With DFT-r2SCAN, we obtain for ZrTiCo4 in F-43m a volume of 13.2 Å³ per atom.
Calculations on PdCr2O6 in P4_2/mnm with DFT-r2SCAN yield a volume of 9.8 Å³ per atom.
Calculations on NiAs-type IrSn in P63/mmc with DFT-r2SCAN yield a volume of 19.4 Å³ per atom. In the lab, it shows a volume of 19.05 Å³/atom (diffraction).
With DFT-r2SCAN, we obtain for Zr3Pt2CuIn2Sb in Cm a volume of 21.1 Å³ per atom.